DFT results

compound	space group	case	method	remark	mean atomic volume [Å3/atom]	observed
GaInP2	Pmn21	-2.25% (001) biaxial strain	GFN1-xTB (tight binding)	-	23.5	-
AgZr3	Pm-3m	-1% (001) biaxial strain	AM05	-	20.5	unstrained AgZr3 (P4/mmm): volume = 20.78 Å³/atom (diffraction)
Sn3C2Ge	P63mc	-	GGA-PBEsol	-	19.6	-
MnFe3	Cmmm	-	GGA-PBEsol	doubtful	10.0	-